Computed values

Within GGA-PBEsol, K4Sn4As2SbP (Cm) is found to have an E_form of -0.36 eV atom⁻¹.
C1 La1 Nb1 Si2 V1 (P4/mmm, No. 123) (1 + 1 superlattice) was studied in MACE-MPA-0 (machine-learned potential), where its bulk modulus K equals 142 GPa.
Ir4 V1 W1 (P2/m, No. 10) (1 + 1 superlattice) was studied in PET-OMAD-S (machine-learned potential), where its bulk modulus K equals 315 GPa.
Ba2 Ca1 Mg1 Pb2 (P2_1/c, No. 14) (2 + 2 superlattice) was studied in GGA-PBEsol, where its volume per atom equals 34.9 Å3/atom.
Ba1 Mg1 Si2 Sr1 Zn1 (Pmm2, No. 25) (1 + 1 superlattice) was studied in DFT-LDA, where its computed electronic band gap equals 0.00 eV.
Within r²SCAN, Fe3 Ge2 Mn3 (Pmmm, No. 47) (1 + 1 superlattice) (remark: doubtful: it includes the strain energy of another functional's geometry) is found to have an E_form of 0.09 eV atom⁻¹.
Experiment gives Cu3 Ti2 (P4/nmm) a volume of 13.67 Å³/atom (diffraction). Within GGA-PBEsol, Cu3 Ti2 (P4/nmm, No. 129) is found to have a volume per atom of 13.4 Å3/atom.
Co1 Ru3 Sc2 (R-3m, No. 166) was studied in DFT-LDA, where its DOS near EF (about ±0.4 eV) equals 1.153 states/eV per atom, its spin polarization near the Fermi level equals -7.37 % and its max. atomic spin moment ms equals 0.311 μ_B.
GdScCu4 (Pmna) (2 + 2 superlattice) was studied in r²SCAN, where its E_form equals -0.20 eV atom⁻¹.
Within rVV10, ZrSe2 (R3m) is found to have a c33 of 41.48 GPa, a c44 of 5.88 GPa and a Hill-averaged Poisson ratio of 0.310.
Co4 Fe1 W1 (F-43m, No. 216) was studied in GGA-PBEsol, where its volume per atom equals 11.2 Å3/atom.
In the lab, Pt3Sn (Pm-3m) shows a formation enthalpy of -200 kJ/mol (give or take 0.022, at 298 K, by direct calorimetry). Within rMS-RPBEl, L12 Pt3Sn (remark: doubtful: it includes the strain energy of another functional's geometry) is found to have an E_form of -0.40 eV atom⁻¹.
Hf4 Ir3 Rh3 (Cmmm, No. 65) (1 + 1 superlattice) was studied in r²SCAN, where its E_form equals -0.85 eV atom⁻¹.
Within r²SCAN, Br2 Cr1 F1 In1 (P4/mmm, No. 123) is found to have a volume per atom of 23.5 Å3/atom.
Cd1 Hg1 O1 Te1 (P-4, No. 81) (2 + 2 superlattice) was studied in HSE, where its computed electronic band gap equals 0.00 eV.
Within r²SCAN, Al1 Cu2 Ga1 O4 (P-6m2, No. 187) (2 + 2 superlattice) (remark: doubtful: two programs disagree under PBEsol) is found to have a directionally averaged hole effective mass (harmonic mean) of 3.184 m0.
Within SCAN, Cs2MoBr6 (P-3m1) is found to have a DOS near EF (about ±0.4 eV) of 0.299 states/eV per atom, a spin polarization near the Fermi level of 99.79 % and a max. atomic spin moment ms of 1.736 μ_B.
Within PET-OMat-S (machine-learned potential), Ag1 Au2 Mg4 Rh1 (R-3m, No. 166) is found to have a c44 of 25.91 GPa, a Hill-averaged Poisson ratio of 0.347, a longitudinal sound velocity vl (polycrystalline) of 3.794 km/s, a S-wave velocity of the polycrystalline material of 1.836 km/s and a θD from the mean sound velocity of 237.8 K.
Al2 Pd1 Pt1 Y4 (Pmm2, No. 25) (1 + 1 superlattice) was studied in PBEsol+DMFT, where its computed electronic band gap equals 0.00 eV.
In experiments on ScN (Fm-3m), the volume is 11.39 Å³/atom (diffraction). Within B1WC, zinc blende ScN is found to have a volume per atom of 14.2 Å3/atom.
Within HSE, HfZrNi2Si2Ge2 (Pmm2) (1 + 1 superlattice) is found to have an E_form of -0.61 eV atom⁻¹.
Within MACE-MPA-0 (machine-learned potential), Fe2 Ni2 V1 (C2/m, No. 12) (remark: not the ground state) is found to have a G_VRH of 69.07 GPa, a Young's modulus E in the Hill approximation of 182.2 GPa, a maximum phonon frequency at Γ (simulation cell) of 227.3 1/cm, a Hill-averaged Poisson ratio of 0.319, a longitudinal sound velocity vl (polycrystalline) of 5.688 km/s and a S-wave velocity of the polycrystalline material of 2.935 km/s.
Br1 Cl2 Cs1 (R-3m, No. 166) was studied in MS2 (remark: doubtful: it includes the strain energy of another functional's geometry), where its E_form equals -1.24 eV atom⁻¹.
Within EAM (force field), Fe2Co2Ni3Pd3 (Pm) (1 + 1 superlattice) is found to have a volume per atom of 12.4 Å3/atom.